NiCoP (P4/nmm, No. 129) by GGA-PBEsol -> formation energy -0.6 eV per atom
Mn4CoFe4 (I4/mmm, No. 139) by PBEsol+DMFT -> maximum dynamically screened moment of a d shell in the paramagnetic state 0.732 μ_B, largest equal-time local magnetic moment of any d shell 2.164 μ_B, quasiparticle mass enhancement factor m*/mb 1.859
Sb3S4 (R-3m) by r2SCAN+rVV10 -> D(E) averaged from about 0.2 eV below to about 0.2 eV above EF 0.364 states/eV per atom
FeSi-type AlPt, under uniaxial strain of -1.6% in the [001] direction by PET-MAD-S 1.6 (machine-learned potential) -> energy difference ΔE with respect to the unstrained lattice 2.361 meV/atom, axial stress under uniaxial loading (tensile positive) -3.238 GPa
GaSc3In2N6 (Pm, No. 6) by r²SCAN -> reciprocal of the direction-averaged inverse hole effective mass 0.481 mₑ
Cs2SnF6 (Fm-3m) by r²SCAN (remark: without LO-TO splitting) -> highest phonon wavenumber at q = 0 (without LO–TO splitting) 559 cm^-1
CoCuS2 (P6_3/mmc, No. 194) by MACE-MPA-0 (machine-learned potential) -> lowest Γ-point phonon frequency excluding acoustic modes (imaginary reported as negative) 41.76 cm^-1
Ga4TaZr (P6/mmm, No. 191) by PET-OMat-S (machine-learned potential) -> atomic volume 17 A^3/atom
AlPtCoMn (F-43m, No. 216) by GGA-PBEsol -> total magnetic moment per atom 1.2 μ_B/atom
B2SbAs (P-4m2, No. 115) by DD-r2SCANH -> calculated band gap 1.1 eV
NiAs-type TiTe (P63/mmc), at 3 GPa by LDA -> atomic volume 20 A^3/atom [lab value: TiTe (P63/mmc) at ambient pressure: volume 20.34 Å³/atom (diffraction)]
SrMg2Te3 (P-3m1) by mTASK -> reciprocal of the direction-averaged inverse hole effective mass 0.401 mₑ
OsO4 (C2/c), at 1.5 GPa by HSE06+D3 (remark: doubtful: two programs disagree under rev-vdW-DF2) -> calculated band gap 4.5 eV
Co6ZrSi6 (P6/mmm, No. 191), shear strain of +2.25% between the [1-100] and [0001] directions by r²SCAN -> D(E) averaged from about 0.4 eV below to about 0.4 eV above EF 0.536 states/eV per atom, energy difference ΔE with respect to the unstrained lattice 2.473 meV/atom, shearing stress 2.977 GPa
delafossite CuFeO2 (R-3m) by MS0 -> largest on-site spin moment 4.131 μ_B [lab value: ordered moment 4.4 μB (for Fe, by neutron diffraction)]
ilmenite-type zinc metatitanate (R-3, No. 148), under biaxial strain of +1% in the (0001) plane by r²SCAN -> atomic volume 10 A^3/atom